Simulation summary

LaPr2N3 (lanthanum praseodymium nitride) [Immm, No. 71] by DFT-r2SCAN -> V/N 18.0 A^3/atom
NaICl3 [C2/m, No. 12] by r²SCAN+rVV10 -> V/N 26.3 A^3/atom
YScIrCu intermetallic [F-43m, No. 216] by DFT-r2SCAN -> V/N 18.5 A^3/atom
Li3PmBi2S6 (lithium promethium bismuth sulfide) [C2/m, No. 12] by DFT-r2SCAN -> V/N 21.7 A^3/atom
Cu3MoS4 (copper molybdenum sulfide) [P-43m, No. 215] by DFT-r2SCAN -> V/N 20.2 A^3/atom
AlCr2VO6 (aluminum chromium vanadium oxide) [R3, No. 146] by r²SCAN+U -> V/N 9.5 A^3/atom
Ca5Ta4O15 (calcium tantalum oxide) [P-3m1, No. 164] by DFT-r2SCAN -> V/N 12.7 A^3/atom
Ac2IrO6 (actinium iridium oxide) [P2_1/c, No. 14] by DFT-r2SCAN -> V/N 15.8 A^3/atom
Bi2CuS3 (bismuth copper sulfide) [P-1, No. 2] by r²SCAN+rVV10 -> V/N 24.6 A^3/atom
Fe2IrPt5 [Pbam] by DFT-r2SCAN -> V/N 14.5 A^3/atom
BaZnSi (barium zinc silicide) [P6_3/mmc, No. 194] by DFT-r2SCAN -> V/N 26.9 A^3/atom; vs measured: volume = 26.90 Å³/atom (diffraction)
Y5MgIn6 [Immm] by DFT-r2SCAN -> V/N 25.8 A^3/atom
(NH4)2Si(NH3)S3·2NH3 [P-1, No. 2] by r²SCAN+rVV10 -> V/N 9.9 A^3/atom; vs measured: volume = 10.36 Å³/atom (123 K, diffraction)
SrRu2Al10 intermetallic [Cmcm, No. 63] by DFT-r2SCAN -> V/N 16.6 A^3/atom
Y3Co4B4C3 [I4/mmm] by DFT-r2SCAN -> V/N 11.5 A^3/atom
NiCoAs2S2 [P2_1, No. 4] by DFT-r2SCAN -> V/N 14.9 A^3/atom